DFT results

Q: What does HSE06 give for rhombohedral IrAlF₆ (R3̄, No. 148)?
A: The computed Eg is 4.40 eV.

Task: estimate the PBEsol result for tetragonal UPt₂Si₂ (I4/mmm, No. 139).
Answer: computed Eg 0.00 eV
As measured, UPt2Si2 (P4/nmm) has a band gap of 0 eV (a metal, no gap).

Q: What does DD-RSH-CAM give for tetragonal Pb₂ZnGe₂O₇ (P4̄2₁m, No. 113) (at 9 GPa)?
A: The computed Eg is 4.21 eV.

Q: What does r2SCAN give for tetragonal CoZn₃ (I4/mmm, No. 139)?
A: The computed Eg is 0.00 eV.

Task: estimate the BEEF-vdW result for monoclinic Pd₃Co₂In₂ (C2/m, No. 12).
Answer: computed Eg 0.00 eV

Task: estimate the TASK result for rhombohedral Ag₈In₃Sn (R3m, No. 160) (+2% uniaxial strain along [0001]).
Answer: computed Eg 0.00 eV

Task: estimate the HSE06 result for rhombohedral Rb₃NbSeTe₃ (R3m, No. 160).
Answer: computed Eg 1.96 eV

Task: estimate the PBEsol result for Si (C2/m).
Answer: computed Eg 0.15 eV
When Si (phase not stated) is measured, the band gap is 1.17 eV (minimum gap).

Task: estimate the HSE06 result for tetragonal MgScSn₆ (P4/mmm, No. 123).
Answer: computed Eg 0.00 eV

Q: What does r2SCAN give for tetragonal Mn₂FeSn (P4/mmm, No. 123)?
A: The computed Eg is 0.00 eV.

Task: estimate the GW (G₀W₀@PBE) result for trigonal Al₅InP₂As₄ (P3m1, No. 156) (+2% uniaxial strain along [1-100], other dimensions held).
Answer: computed Eg 1.37 eV

Task: estimate the r2SCAN result for tetragonal Os₂PO₅ (I4₁/amd, No. 141) (-3% uniaxial strain along [001], other dimensions held).
Answer: computed Eg 0.00 eV

Task: estimate the TASK result for monoclinic C₆H₆IP (P2₁/m, No. 11).
Answer: computed Eg 3.49 eV

Task: estimate the r2SCAN result for BaCdPt (P4/nmm) (+2.4% biaxial strain in the (001) plane).
Answer: computed Eg 0.00 eV

Q: What does r2SCAN give for Hf3RuRh2 (P4/mmm)?
A: The computed Eg is 0.00 eV.

Q: What does WC give for LaAg3Sb2 (P-3m1)?
A: The computed Eg is 0.00 eV.

Task: estimate the DD-r²SCANH result for rhombohedral LuGaF₆ (R3̄, No. 148).
Answer: computed Eg 12.50 eV

Q: What does DD-PBE0 give for ZnAlPSe (R3m)?
A: The computed Eg is 2.98 eV.

Task: estimate the HSE06+D3(BJ) result for montroydite (HgO) (Pnma, No. 62) (-2.4% uniaxial strain along [010]).
Answer: computed Eg 2.09 eV
As measured, unstrained HgO (Pnma) has a band gap of 2.2 eV (at an unstated temperature).

Q: What does r2SCAN give for tetragonal ordered Cd₀.₈Zn₀.₂Se (I4̄, No. 82) (-3.6% biaxial strain in the (001) plane, other dimensions held)?
A: The computed Eg is 1.28 eV.

Q: What does r2SCAN give for SnCd5S3TeSe2 (Cm)?
A: The computed Eg is 0.00 eV.

Q: What does LDA give for MnIr5Al4 (P4/mmm)?
A: The computed Eg is 0.00 eV.

Task: estimate the r2SCAN result for orthorhombic SrYMg₄Pt₂ (Amm2, No. 38).
Answer: computed Eg 0.00 eV

Task: estimate the PBEsol result for rhombohedral BaGdS₂ (R3̄m, No. 166) (-3.6% biaxial strain in the (0001) plane, other dimensions held).
Answer: computed Eg 0.00 eV

Q: What does DD-r²SCANH give for CO2-III (Cmce) (at 6 GPa)?
A: The computed Eg is 11.43 eV.

Task: estimate the HSE06 result for tetragonal TiGeO₄ (I4̄, No. 82).
Answer: computed Eg 6.18 eV

Task: estimate the HSE06 result for cubic MoAg (Pm3̄m, No. 221).
Answer: computed Eg 0.00 eV

Q: What does LDA give for SnPbSSe (Pm)?
A: The computed Eg is 0.65 eV.

Task: estimate the HSE06 result for tetragonal Ba₂PtHgN (P4/mmm, No. 123).
Answer: computed Eg 0.00 eV

Task: estimate the r2SCAN result for orthorhombic Cd₃ZnS₂Te₂ (Pmm2, No. 25).
Answer: computed Eg 0.98 eV

Task: estimate the HSE06 result for orthorhombic ordered SnSe₀.₅Te₀.₅ (Pmn2₁, No. 31) (+2.4% uniaxial strain along [100]).
Answer: computed Eg 0.88 eV

Task: estimate the optB86b-vdW result for Mg3HfTi2Pd6 (Cmmm).
Answer: computed Eg 0.00 eV